According to r²SCAN, PKU-5 (Al4B6O15) (remark: without LO-TO splitting) has a highest zone-center phonon of 1420 cm⁻¹.
At the HSE level, monoclinic NaBeP (sodium beryllium phosphide) [#12] (remark: without LO-TO splitting) shows a highest zone-center phonon of 749 cm⁻¹.
According to r²SCAN+rVV10, monoclinic NaBBr4 [#11] (remark: without LO-TO splitting) has a highest zone-center phonon of 614 cm⁻¹.
According to GGA-PBEsol, β-SrCN2 [#166] (remark: without LO-TO splitting) has a highest zone-center phonon of 2022 cm⁻¹.
According to r²SCAN+rVV10, chalcopyrite MgSiAs2 [#122] (remark: without LO-TO splitting) has a highest zone-center phonon of 396 cm⁻¹.
At the r²SCAN level, cubic Zr-Co-Bi compound ZrCoBi [#216] (remark: without LO-TO splitting) shows a highest zone-center phonon of 218 cm⁻¹.
At the r²SCAN+rVV10 level, cubic K2NiF6 (potassium nickel fluoride) [#225] (remark: without LO-TO splitting) shows a highest zone-center phonon of 659 cm⁻¹. Measurements on it find a highest zone-centre phonon of 658 cm⁻¹ (nu3 Ni-F stretch).
At the HSE level, delafossite AgAlO2 [R-3m] (remark: without LO-TO splitting) shows a highest zone-center phonon of 716 cm⁻¹. Experimentally, it has a highest zone-centre phonon of 711 cm⁻¹ (3-layer polytype, powder, Raman).
According to r²SCAN+rVV10, BiHgSbS4 [Cm] (remark: without LO-TO splitting) has a highest zone-center phonon of 347 cm⁻¹.
According to r²SCAN, orthorhombic BeB2S4 [#33] (remark: without LO-TO splitting) has a highest zone-center phonon of 774 cm⁻¹.
According to r²SCAN, monoclinic ZnP4O11 [#14] (remark: without LO-TO splitting) has a highest zone-center phonon of 1345 cm⁻¹.
At the r²SCAN+rVV10 level, Li2HgSCl2 [Cmc21] (remark: without LO-TO splitting) shows a highest zone-center phonon of 392 cm⁻¹.
At the r²SCAN+rVV10 level, GaSe [C2/m] (remark: without LO-TO splitting) shows a highest zone-center phonon of 309 cm⁻¹. Experiment gives GaSe (ε, P-6m2) a highest zone-centre phonon of 308 cm⁻¹ (298 K, A1' mode, Raman).
At the r²SCAN level, trigonal LaCuZnP2 (lanthanum copper zinc phosphide) [#156] (remark: without LO-TO splitting) shows a highest zone-center phonon of 331 cm⁻¹.
According to r²SCAN, A-type Y2O3 [#164] (remark: without LO-TO splitting) has a highest zone-center phonon of 503 cm⁻¹. In experiments on Y2O3 (Ia-3), the highest zone-centre phonon is 592 cm⁻¹ (powder, Raman).
At the r²SCAN level, rhombohedral K2Mg(CO3)2 [#166] (remark: without LO-TO splitting) shows a highest zone-center phonon of 1444 cm⁻¹.
According to r²SCAN+rVV10, LiTlAl2Te4 [I422] (remark: without LO-TO splitting) has a highest zone-center phonon of 343 cm⁻¹.
At the r²SCAN+rVV10 level, dolomite-type BaTi(BO3)2 (remark: without LO-TO splitting) shows a highest zone-center phonon of 1239 cm⁻¹.
At the r²SCAN+rVV10 level, RbGe3As3 [Pnma] (remark: without LO-TO splitting) shows a highest zone-center phonon of 295 cm⁻¹.
At the GGA-PBEsol level, monoclinic Ho2ZnTiO6 (holmium zinc titanium oxide) [#11] (remark: without LO-TO splitting) shows a highest zone-center phonon of 708 cm⁻¹.
At the r²SCAN level, ordered chalcopyrite ZnSnP2 (remark: without LO-TO splitting) shows a highest zone-center phonon of 356 cm⁻¹.
According to r²SCAN+rVV10, BaBiS2F [P21/m] (remark: without LO-TO splitting) has a highest zone-center phonon of 369 cm⁻¹.
At the r²SCAN+rVV10 level, SnGeTe2 [R3m] (remark: without LO-TO splitting) shows a highest zone-center phonon of 192 cm⁻¹.
According to r²SCAN, Nd14Ti15O39S12 [Cmm2] (remark: without LO-TO splitting) has a highest zone-center phonon of 1032 cm⁻¹.
According to r²SCAN+rVV10, orthorhombic KLi5Se3 (potassium lithium selenide) [#38] (remark: without LO-TO splitting) has a highest zone-center phonon of 455 cm⁻¹.
According to r²SCAN, Sr6CaH12Br2 [P-6] (remark: without LO-TO splitting) has a highest zone-center phonon of 1086 cm⁻¹.
According to r²SCAN+rVV10, monoclinic TaO2(ClO2) [#12] (remark: without LO-TO splitting) has a highest zone-center phonon of 998 cm⁻¹.
At the r²SCAN level, orthorhombic KIn2F7 (potassium indium fluoride) [#65] (remark: without LO-TO splitting) shows a highest zone-center phonon of 546 cm⁻¹.
According to r²SCAN, polar orthorhombic ZrO2 (remark: without LO-TO splitting) has a highest zone-center phonon of 724 cm⁻¹. Measurements on ZrO2 (monoclinic, P21/c) find a highest zone-centre phonon of 753 cm⁻¹ (powder, Raman spectroscopy).
According to GGA-PBEsol, monoclinic LaBiNb2O8 (lanthanum bismuth niobium oxide) [#5] (remark: without LO-TO splitting) has a highest zone-center phonon of 758 cm⁻¹.
According to r²SCAN, cubic Li6MgBr6Cl2 [#225] (remark: without LO-TO splitting) has a highest zone-center phonon of 363 cm⁻¹.
According to r²SCAN, triclinic Li2O2 (lithium oxide) [#2] (remark: without LO-TO splitting) has a highest zone-center phonon of 875 cm⁻¹. Measurements on Li2O2 (P63/mmc) find a highest zone-centre phonon of 790 cm⁻¹ (powder, Raman).